DFT results

TiO2(B) (space group C2/m), (110) surface, 10.6 Å film
functional: HSE06
E<sub>vac</sub> − E<sub>VBM</sub>: 8.33 eV
observed: TiO2 (P42/mnm): ionisation energy = 8.2 eV ((110) face)

beta-cristobalite SiO2 (space group I-42d), (110) surface, 7.1 Å film
functional: r2SCAN
E<sub>vac</sub> − E<sub>VBM</sub>: 8.47 eV
observed: SiO2 (amorphous): ionisation energy = 9.4 eV

Cs<sub>2</sub>Se<sub>3</sub> (100) surface (space group Cmc2<sub>1</sub>, #36), 8.1-Å-thick slab
functional: PW91
E<sub>vac</sub> − E<sub>VBM</sub>: 4.42 eV

Cd2ZnS2Se (space group P3m1), (11-20) surface, 6.2 Å film
functional: PBE
E<sub>vac</sub> − E<sub>VBM</sub>: 5.84 eV

zinc-blende AlP (space group F-43m), (110) surface, 3.9 Å film
functional: LDA
E<sub>vac</sub> − E<sub>VBM</sub>: 6.05 eV

InAlP<sub>2</sub> (11-20) surface (space group P3m1, #156), 18.0-Å-thick slab
functional: HSE06@PBE
E<sub>vac</sub> − E<sub>VBM</sub>: 5.67 eV

In2Ga2AlSb5 (space group R3m), (11-20) surface, 4.5 Å film
functional: PBEsol
E<sub>vac</sub> − E<sub>VBM</sub>: 4.94 eV

scheelite-type HfGeO<sub>4</sub> (001) surface, 7.9-Å-thick slab
functional: PBEsol
E<sub>vac</sub> − E<sub>VBM</sub>: 7.55 eV

CdZn<sub>3</sub>S<sub>4</sub>, slab model of the (11-20) surface, slab thickness of about 8 Å, indexed in the ordered cell, S atoms nearest the surface replaced with O
functional: HSE06@PBE
E<sub>vac</sub> − E<sub>VBM</sub>: 6.85 eV

Si (111) surface, 12.6 Å slab, dangling bonds saturated with H
functional: HSE06
E<sub>vac</sub> − E<sub>VBM</sub>: 5.17 eV

Ca<sub>3</sub>NAs (001) surface (space group Pnma, #62), 6.6-Å-thick slab
functional: HSE06@PBE
E<sub>vac</sub> − E<sub>VBM</sub>: 2.63 eV

BN, Si-on-B substitution (SiB) in a sheet, on 1 of 16 sublattice sites
functional: PBEsol
E<sub>vac</sub> − E<sub>VBM</sub>: 4.52 eV

Sc4Sb4SeS5Te6, sheet
functional: PBEsol
remark: doubtful
E<sub>vac</sub> − E<sub>VBM</sub>: 5.54 eV

SrCdSnH2 (space group P3m1), (11-20) surface, 11.9 Å film
functional: r2SCAN
E<sub>vac</sub> − E<sub>VBM</sub>: 4.29 eV

2H-SiC (10-10) surface (space group P6<sub>3</sub>mc, #186), 21.4 Å slab, dangling bonds saturated with H
functional: PBE+D3(BJ)
E<sub>vac</sub> − E<sub>VBM</sub>: 4.92 eV

InP (110) surface, 12.5-Å-thick slab
functional: HSE06@PBE
E<sub>vac</sub> − E<sub>VBM</sub>: 5.58 eV
observed: ionisation energy = 5.69 eV ((110) face, photothreshold)